Simulation summary

CrRh (Pmma) by DFT (LDA) -> ΔH_f -0.1 eV/atom
In2GaBSb2As2 (Pmm2) by DFT-r2SCAN -> ΔH_f 0.0 eV/atom
YGaCO (R-3m), [1-100] axis strained uniaxially by -1.5% by DFT-r2SCAN -> energy relative to the unstrained structure 2.651 meV per atom, applied uniaxial stress (σ > 0 for tension) -4.170 GPa
wurtzite CdS (P63mc), +3% biaxial strain in the (0001) plane by M06 -> calculated direct gap E_g,dir 2.505 eV; vs observed: unstrained CdS (P63mc): band gap = 2.58 eV (at 1.3 K)